{"compound": "In2GeS (110)", "space_group": "I-42d", "system": "slab thickness = 8.5 Å", "method": "sX-LDA", "ionisation energy [eV]": 5.05}
{"compound": "Ac2Li6As3P", "space_group": "Cm", "method": "hybrid DFT (HSE06)", "Voigt–Reuss–Hill shear modulus [GPa]": 39.95, "E_VRH [GPa]": 95.61, "formation energy referenced to the P-3m1 phases of Li3AcP2 and Li3AcAs2 [meV per atom]": 2.104, "ν (Hill average)": 0.197, "longitudinal sound velocity v_l (polycrystalline) [km s⁻¹]": 4.507, "shear sound speed (polycrystalline) [km s⁻¹]": 2.769}
{"compound": "intermetallic Ca2Rh (111)", "space_group": "Fm-3m", "system": "slab thickness = 7.9 Å", "method": "DFT (PBEsol)", "surface energy per unit area [J/m2]": 0.60}
{"compound": "intermetallic NbCoAl (010)", "space_group": "Pnma", "system": "slab thickness = 5.8 Å", "method": "MS0", "DOS within ~0.2 eV of E_F [states/eV per atom]": 0.757}
{"compound": "intermetallic Ti3Mo13", "space_group": "Amm2", "method": "hybrid DFT (HSE06)", "DOS within ~0.4 eV of E_F [states/eV per atom]": 0.530}
{"compound": "zinc nitride (Zn3N2)", "space_group": "Ia-3", "system": "Cu substituting for Zn, 1/24 substitution", "expt.": "Zn3N2 (cubic anti-bixbyite, Ia-3): optical gap = 1.31 eV (film, optical transmittance and reflectance)", "method": "DFT (r2SCAN)", "computed largest spacing between adjacent energy levels near the Fermi level [eV]": 0.296, "computed electronic gap between occupied and empty levels [eV]": 0.000}
{"compound": "intermetallic Ta3Cr", "system": "(110) film, around 9 Å in thickness", "method": "vdW-DF-cx", "DOS within ~0.2 eV of E_F [states/eV per atom]": 1.030}
{"compound": "In2SnGeTe4", "space_group": "P2/m", "system": "neutral Ge-on-In antisite (site 2 of 2), 32-atom cell, from the pure elements", "method": "PET-OMat-S (machine-learned potential)", "defect formation energy [eV]": 0.47}
{"compound": "intermetallic HfTiRh6", "space_group": "P4/mmm", "system": "Mn substituting for Hf, 1/4 substitution", "method": "DFT (r2SCAN)", "remark": "doubtful", "M_tot per cell [μB]": 2.491, "largest on-site spin moment [μB]": 3.864}
{"compound": "WMn4Ru", "space_group": "F-43m", "system": "Mo substituting for W, 1 in 4", "method": "DFT (r2SCAN)", "energy of substitution [eV]": 0.03}
{"compound": "Sn2GeSi9", "space_group": "P1", "system": "In substituting for Sn (next to 2 Ge and 2 Si), 1/4 substitution", "method": "SCAN", "remark": "doubtful: it includes the strain energy of another functional's geometry", "energy of substitution [eV]": 0.24}
{"compound": "CuBaSi2P3", "space_group": "P21/m", "system": "La substituting for Ba, 1/6 substitution", "method": "DFT (r2SCAN)", "energy of substitution [eV]": 0.92}
{"compound": "francium potassium arsenide (FrK2As)", "space_group": "Fm-3m", "system": "(110) facet, slab thickness = 8.8 Å", "method": "HISS", "E_vac − E_CBM [eV]": 2.27}
{"compound": "Nb4IrPd3Si4", "space_group": "Pm", "system": "neutral Pd-on-Nb antisite (site 2 of 4), 24-atom cell", "method": "DFT (r2SCAN)", "DOS within ~0.4 eV of E_F [states/eV per atom]": 0.493}
{"compound": "CdSbO2F", "space_group": "P21/m", "system": "sheet, 1 layer", "method": "DFT (LDA)", "computed energy gap [eV]": 2.30}
{"compound": "lanthanum bismuth oxide (La2BiO2)", "space_group": "I4/mmm", "method": "vdW-DF3-opt1", "DOS within ~0.4 eV of E_F [states/eV per atom]": 0.176}